DFT results

When a neutral Ga-on-In antisite (site 3 of 3) in In3Ga2AlP6 (P3m1) (36-atom cell) is calculated with PBE+D3(BJ), the theoretical largest eigenvalue gap in the neighborhood of the Fermi level is 0.730 eV and the theoretical energy gap between occupied and unoccupied states is 0.730 eV. We ran PBE on a neutral aluminum monovacancy in ordered Ga0.8Al0.2As (No. 82) (40 atoms per supercell) and found that its theoretical largest eigenvalue gap in the neighborhood of the Fermi level is 0.571 eV and its theoretical energy gap between occupied and unoccupied states is 0.000 eV. In experiments on Ga0.8Al0.2As (alloy, F-43m), the band gap is 1.76 eV (film, low temperature, -400 mV bias, photocurrent onset). We ran HSEsol on a gold-on-cadmium substitution (site 1 of 5) in Cd5SSe5Zn (No. 8) (x_Au = 10%) and found that its theoretical largest eigenvalue gap in the neighborhood of the Fermi level is 0.884 eV and its theoretical energy gap between occupied and unoccupied states is 0.000 eV. When Cd6SSe5 (Cm) is calculated with PBEsol (remark: doubtful: it relaxed to a cell whose proportions differ from the given one's by over 8%), the theoretical largest eigenvalue gap in the neighborhood of the Fermi level is 0.576 eV and the theoretical energy gap between occupied and unoccupied states is 0.576 eV. We ran mBJ on ordered Sn0.5Ge0.5O2 (No. 31) and found that its theoretical largest eigenvalue gap in the neighborhood of the Fermi level is 2.433 eV and its theoretical energy gap between occupied and unoccupied states is 2.433 eV. We ran HSE06 on neutral silicon on the germanium site (site 6 of 8) in ordered Sn0.125Si0.375Ge0.5 (No. 1) (32 atoms per supercell) and found that its theoretical largest eigenvalue gap in the neighborhood of the Fermi level is 0.611 eV and its theoretical energy gap between occupied and unoccupied states is 0.611 eV. We ran SCAN on neutral hydrogen in an interstitial position in O2Si (No. 1) (24 atoms per supercell) and found that its theoretical largest eigenvalue gap in the neighborhood of the Fermi level is 4.823 eV and its theoretical energy gap between occupied and unoccupied states is 4.823 eV. In the lab, undoped O2Si (amorphous, fused silica) shows a band gap of 9.0 eV (298 K). When 15R-CSi (No. 160) is calculated with PBE, the theoretical largest eigenvalue gap in the neighborhood of the Fermi level is 1.959 eV and the theoretical energy gap between occupied and unoccupied states is 1.959 eV. In the lab, CSi (R3m) shows a band gap of 3.02 eV (15R, 0 K). We ran RPBE on a 2D form of BC8 (intermediate pair configuration) and found that its theoretical largest eigenvalue gap in the neighborhood of the Fermi level is 0.210 eV and its theoretical energy gap between occupied and unoccupied states is 0.000 eV. We ran LDA on ordered In0.5Al0.5N (No. 156) and found that its theoretical largest eigenvalue gap in the neighborhood of the Fermi level is 1.070 eV and its theoretical energy gap between occupied and unoccupied states is 1.070 eV. In experiments on In0.5Al0.5N (alloy, wurtzite, P63mc), the optical gap is 2.56 eV (film, sputtered on sapphire, degenerate n-type 10^20-10^21 cm-3, Burstein-Moss shifted). We ran r2SCAN on ordered PbSe0.5Te0.5 (No. 2) and found that its theoretical largest eigenvalue gap in the neighborhood of the Fermi level is 0.865 eV and its theoretical energy gap between occupied and unoccupied states is 0.865 eV. As measured, PbSe0.5Te0.5 (alloy, Fm-3m) has a band gap of 0.3 eV (300 K, optical gap). When Bi substituting for Ti (site 2 of 2) in TiO2 (Cmmm) (under +3% of biaxial strain in the (110) plane, 1 in 8) is calculated with LDA, the theoretical largest eigenvalue gap in the neighborhood of the Fermi level is 0.477 eV and the theoretical energy gap between occupied and unoccupied states is 0.000 eV. In the lab, undoped TiO2 (anatase, I41/amd) shows a band gap of 3.2 eV (bulk). When CdAl2Se4 (Fd-3m) is calculated with PBE+D3, the theoretical largest eigenvalue gap in the neighborhood of the Fermi level is 1.494 eV and the theoretical energy gap between occupied and unoccupied states is 1.494 eV. When CdAl2Se4 (I-4) is measured, the optical gap is 2.95 eV (assuming a direct transition, at room temperature, by optical transmittance and reflectance, on a single crystal). We ran r2SCANh on ordered W0.75Mo0.25SSe (No. 6) and found that its theoretical largest eigenvalue gap in the neighborhood of the Fermi level is 1.333 eV and its theoretical energy gap between occupied and unoccupied states is 1.333 eV. We ran HSE06 on a bismuth-on-selenium substitution (next to 1 Mo and 2 W) in a sheet of ordered W0.5Mo0.5SSe (1 out of 12) and found that its theoretical largest eigenvalue gap in the neighborhood of the Fermi level is 1.151 eV, its theoretical energy gap between occupied and unoccupied states is 0.703 eV, its net magnetic moment of the simulation cell (spin only) is 1 Bohr magnetons and its maximum spin magnetic moment on a single atom is 0.207 Bohr magnetons. When a phosphorus-on-selenium substitution in SSeW (No. 187) (1 out of 8) is calculated with LDA, the theoretical largest eigenvalue gap in the neighborhood of the Fermi level is 0.416 eV and the theoretical energy gap between occupied and unoccupied states is 0.000 eV. In the lab, SSeW (P3m1) shows an optical gap of 1.89 eV (film, 1 layer, 4 K, reflectance contrast and photoluminescence). When B substituting for Si in TiSiO4 (Cmmm) (1 in 4) is calculated with PBEsol+U, the theoretical largest eigenvalue gap in the neighborhood of the Fermi level is 1.926 eV and the theoretical energy gap between occupied and unoccupied states is 0.000 eV. When a neutral scandium monovacancy in Cl3Sc (No. 148) (+1.5% biaxial strain in the (0001) plane, 32-atom supercell) is calculated with PBE, the theoretical largest eigenvalue gap in the neighborhood of the Fermi level is 2.492 eV and the theoretical energy gap between occupied and unoccupied states is 0.942 eV. We ran optB88-vdW on ordered W0.5Mo0.5S1.5Te0.5 (No. 156) and found that its theoretical largest eigenvalue gap in the neighborhood of the Fermi level is 0.224 eV and its theoretical energy gap between occupied and unoccupied states is 0.224 eV. We ran PBEsol on neutral zinc on the cadmium site (next to 1 S and 3 Se) in ordered Cd0.75Zn0.25S0.5Se0.5 (No. 156) (32 atoms per supercell) and found that its theoretical largest eigenvalue gap in the neighborhood of the Fermi level is 0.633 eV and its theoretical energy gap between occupied and unoccupied states is 0.633 eV. When a cadmium-on-zinc substitution (next to 3 S and 1 Se) in ordered ZnS0.5Se0.5 (No. 156) (1 out of 18) is calculated with PBE+D3(BJ), the theoretical largest eigenvalue gap in the neighborhood of the Fermi level is 1.524 eV and the theoretical energy gap between occupied and unoccupied states is 1.524 eV. We ran PBE on In substituting for Cd (site 3 of 6) in Cd6S5Se (P3m1) (1 in 18) and found that its theoretical largest eigenvalue gap in the neighborhood of the Fermi level is 0.839 eV and its theoretical energy gap between occupied and unoccupied states is 0.000 eV. When high-temperature tetragonal NbO5P is calculated with PBE0@PBE, the theoretical largest eigenvalue gap in the neighborhood of the Fermi level is 6.079 eV and the theoretical energy gap between occupied and unoccupied states is 6.079 eV. We ran HSE06 on AlGa2N3 (No. 156) and found that its theoretical largest eigenvalue gap in the neighborhood of the Fermi level is 3.445 eV and its theoretical energy gap between occupied and unoccupied states is 3.445 eV. Measurements on AlGa2N3 (alloy, P63mc) find a band gap of 4.09 eV (film, photoluminescence peak). When neutral tin on the tellurium site in a sheet of PtSSe2SnTe (36 atoms per supercell) is calculated with HSE06, the theoretical largest eigenvalue gap in the neighborhood of the Fermi level is 1.237 eV and the theoretical energy gap between occupied and unoccupied states is 1.237 eV. We ran PBE on ordered Ga0.5Al0.5N (No. 156) (with +1.6% equibiaxial strain applied parallel to (0001)) and found that its theoretical largest eigenvalue gap in the neighborhood of the Fermi level is 2.746 eV and its theoretical energy gap between occupied and unoccupied states is 2.746 eV. We ran HSE06@PBE on LaNbO8Si2 (No. 119) and found that its theoretical largest eigenvalue gap in the neighborhood of the Fermi level is 4.330 eV and its theoretical energy gap between occupied and unoccupied states is 4.330 eV. We ran HSE06 on a neutral tellurium monovacancy in ordered GaTe0.5Se0.5 (No. 164) (32 atoms per supercell) and found that its theoretical largest eigenvalue gap in the neighborhood of the Fermi level is 0.436 eV and its theoretical energy gap between occupied and unoccupied states is 0.436 eV. In experiments on GaTe0.5Se0.5 (alloy, monoclinic, C2/m), the band gap is 1.8 eV (nanostructure, photoluminescence). When an oxygen-on-phosphorus substitution in As2In6P3Sb (No. 157) (1 out of 9) is calculated with PBEsol, the theoretical largest eigenvalue gap in the neighborhood of the Fermi level is 0.235 eV and the theoretical energy gap between occupied and unoccupied states is 0.000 eV. We ran HSE06 on Al4TeSeS2 (P3m1) and found that its theoretical largest eigenvalue gap in the neighborhood of the Fermi level is 1.288 eV and its theoretical energy gap between occupied and unoccupied states is 1.288 eV. When N substituting for O (site 2 of 3) in Ta2O5 (Cmmm) (20% N) is calculated with PBE0 (remark: doubtful: the moment doesn't fit the electron count, so bands are partly filled on this k-mesh), the theoretical largest eigenvalue gap in the neighborhood of the Fermi level is 0.744 eV, the theoretical energy gap between occupied and unoccupied states is 0.000 eV, the net magnetic moment of the simulation cell (spin only) is 0.556 Bohr magnetons and the maximum spin magnetic moment on a single atom is 0.372 Bohr magnetons. In the lab, undoped Ta2O5 (phase not stated) shows a band gap of 4.0 eV (approximate). We ran HSE06 on BaCCd2Se (No. 156) (at a (0001) biaxial strain of -1%, indices referred to the ordered structure's axes) and found that its theoretical largest eigenvalue gap in the neighborhood of the Fermi level is 0.530 eV and its theoretical energy gap between occupied and unoccupied states is 0.530 eV.